La2AuSi2 (C2/m) by PET-OMAD-S (machine-learned potential) -> ΔHf -0.9 eV per atom
Al3GaSb2As2 (Amm2) by HSE -> ΔHf -0.3 eV per atom
Sc4In4Te7Se (R3m) by r²SCAN -> ΔHf -1.0 eV per atom
Lu3NiGa2InGe2 (Amm2) by BEEF-vdW (remark: doubtful: it includes the strain energy of another functional's geometry) -> ΔHf -0.5 eV per atom
LaCoO3 (R-3c) by MS1 (remark: doubtful: it includes the strain energy of another functional's geometry) -> ΔHf -2.6 eV per atom; vs experimental value: formation enthalpy -1232 kJ/mol (powder, 298.15 K, acid solution calorimetry)
MgCuP (P63mc) by r²SCAN+D3(BJ)-ATM -> ΔHf -0.5 eV per atom
Sr2Ca2Bi2S (I4/mmm) by WC (remark: doubtful: it includes the strain energy of another functional's geometry) -> ΔHf -1.4 eV per atom
Sr2RuCuO6 (R3) by SevenNet-l3i5 (machine-learned potential) (remark: doubtful) -> ΔHf -1.6 eV per atom
KLi7O4 (P-43m) by HSE -> ΔHf -1.5 eV per atom
Y2InSn2 (P4/mbm) by PET-OMat-S (machine-learned potential) -> ΔHf -0.6 eV per atom
Y2PtIn (P4/mmm) by r²SCAN -> ΔHf -1.0 eV per atom
Ca2Sr6NiPd (Amm2) by OFR2 (remark: doubtful: it includes the strain energy of another functional's geometry) -> ΔHf -0.1 eV per atom